{"compound": "Bi4Ni2Pd2TiHf2", "space_group": "Pm", "system": "at a pressure of 8 GPa", "method": "DFT-r2SCAN", "volume [Å³ per atom]": 19.3}
{"compound": "Sn2CuSb3", "space_group": "Cm", "method": "DFT-PBEsol", "density [g/cm³]": 5.944, "mean distance to the nearest neighbour [Å]": 2.653, "lattice constant a [Å]": 7.699, "lattice constant b [Å]": 13.35, "lattice constant c [Å]": 7.691, "β of the conventional cell [°]": 109.6}
{"compound": "MoZrS2Te2", "space_group": "P-6m2", "method": "r2SCAN+rVV10", "density [g/cm³]": 6.193, "mean distance to the nearest neighbour [Å]": 2.694, "lattice constant a [Å]": 3.331, "lattice constant c [Å]": 14.13, "mean distance from the Zr site to its 6 nearest neighbours [Å]": 2.945}
{"compound": "ordered BeSiSb0.5As1.5", "space_group": "C2", "method": "DD-r2SCANH", "theoretical smallest direct gap [eV]": 1.418, "median energy of the optical transitions [eV]": 4.858}
{"compound": "PbBa2S3", "space_group": "P-3m1", "system": "P-3m1 chemical order, 33% hetero-pairs", "method": "DFT-r2SCAN", "volume [Å³ per atom]": 30.9}
{"compound": "ordered Cd0.2Hg0.8Se", "space_group": "I-4", "method": "vdW-DF2", "lowest optical phonon at the zone centre (negative if imaginary) [cm⁻¹]": 15.09}
{"compound": "Pt3O8", "space_group": "R-3", "method": "DFT-PBEsol", "density of states within about 0.4 eV of the Fermi level [states/eV per atom]": 0.638}
{"compound": "IrCeGe3", "space_group": "I4mm", "method": "DFT-HSE06", "formation energy [eV per atom]": -0.96}
{"compound": "CS2", "space_group": "P4_2/mnm", "method": "rVV10", "electron effective mass [electron masses]": 1.02}
{"compound": "C18H10Br2N2O4", "space_group": "P2_1/c", "system": "at a pressure of 1 GPa", "method": "PET-MAD-S 1.6+D3(BJ) (machine-learned potential)", "volume [Å³ per atom]": 10.4, "experiment": "C18H10Br2N2O4 (P21/c) at ambient pressure: volume = 11.87 Å³/atom (293 K, diffraction)"}
{"compound": "CuAg8", "space_group": "P-3m1", "method": "SG4", "theoretical band gap [eV]": 0.00}
{"compound": "FeNi2B", "space_group": "Pnma", "system": "+0.5% biaxial strain in the (001) plane", "method": "SevenNet-0 (machine-learned potential)", "volume [Å³ per atom]": 9.7}
{"compound": "AlCo2Ti", "space_group": "P4/mmm", "system": "lattice fixed to that of TiRu2Al", "method": "DFT-r2SCAN", "mean distance to the nearest neighbour [Å]": 2.616, "mean distance from the Co site to its 8 nearest neighbours [Å]": 2.622}
{"compound": "V8Ge", "space_group": "I4/mmm", "method": "SevenNet-0 (machine-learned potential)", "remark": "without LO-TO splitting", "highest zone-center phonon [cm⁻¹]": 227}
{"compound": "Zn2La3N3P2", "space_group": "I4/mmm", "method": "DFT-HSE06", "formation energy [eV per atom]": -0.86}
{"compound": "Al2GaP3", "space_group": "Cc", "system": "ε_[100] = +2%, uniaxial", "method": "EV93", "electron effective mass [electron masses]": 0.40}